orthorhombic perovskite barium titanate / DFT (LDA) / computed direct band gap: 2.457 eV; vs measured: BaTiO3 (tetragonal, P4mm): smallest direct gap = 3.05 eV (single crystal, 298 K, from k^2 extrapolation, optical absorption edge)
AlBN2 [P-4m2] / GW (G0W0 from PBE) / computed direct band gap: 4.524 eV
CsLiMoS4 [F-43m] / vdW-DF-cx / computed direct band gap: 1.724 eV
h-boron nitride [P6_3/mmc], biaxial ε_∥ = +1%, (0001) plane / DFT (LDA) / computed direct band gap: 3.304 eV; vs measured: BN (hexagonal (layered), P63/mmc): smallest direct gap = 6.42 eV (film, 300 K, photocurrent excitation spectroscopy)
Li2TaSbN4 [C2/m] / HSE06@PBE / computed direct band gap: 2.151 eV
Cs4SeS4 [P-43m] / HSE06@PBE / computed direct band gap: 2.061 eV
LaScAl2O6 [P4/mmm], on the lattice of LaLuAl2O6 / DFT-r2SCAN / computed direct band gap: 2.848 eV
Ga2AlN3 [Immm], -2% uniaxial strain along [100] / DFT-PBE / computed direct band gap: 1.548 eV; vs measured: Ga2AlN3 (alloy, P63mc): band gap = 4.09 eV (film, photoluminescence peak)
Ca3SbN [Pm-3m], uniaxially strained by -1% along [110] / GW (G0W0 from PBE) / computed direct band gap: 0.767 eV
Pb3TeO6 [Cmcm] / DFT (LDA) / computed direct band gap: 0.962 eV
WMoSe4, sheet / DFT-HSE06 / computed direct band gap: 2.092 eV
TlGaTi2S6 [Pmm2], uniaxially strained by -1.5% along [100] / PBE0 / computed direct band gap: 2.358 eV